Computed values

According to HSE06, CuCd2AlS4 (space group I-42m) has a calculated band gap of 2.3 eV.
At the HSE06 level, orthorhombic K2PtTe2 (space group Immm, #71) shows a calculated band gap of 1.5 eV.
According to HSE06, rhombohedral Cs4CaBr6 (space group R-3c, #167) has a calculated band gap of 5.5 eV.
As measured, SrSiN2 (P21/c) has a band gap of 4.2 eV (powder, diffuse reflectance). According to DD-r2SCANH with spin-orbit coupling, monoclinic SrSiN2 (space group P2_1/c, #14) has a calculated band gap of 4.9 eV.
At the DD-r2SCANH with spin-orbit coupling level, half-Heusler ThRhSb shows a calculated band gap of 1.1 eV.
According to HSE06, orthorhombic Tl2Cu2SnTe4 (space group Fmm2, #42) has a calculated band gap of 0.8 eV.
Experimentally, ZnSiP2 (I-42d) has a band gap of 2.1 eV (chalcopyrite, earlier experiments on single crystals). At the DD-RSH-CAM with spin-orbit coupling level, chalcopyrite ZnSiP2 shows a calculated band gap of 2.0 eV.
Experimentally, Cu2ZnGeS4 (Pmn21) has a band gap of 2.02 eV (wurtz-stannite, 300 K, indirect, average or recommended value). At the DD-r2SCANH with spin-orbit coupling level, wurtzstannite Cu2ZnGeS4 shows a calculated band gap of 1.8 eV.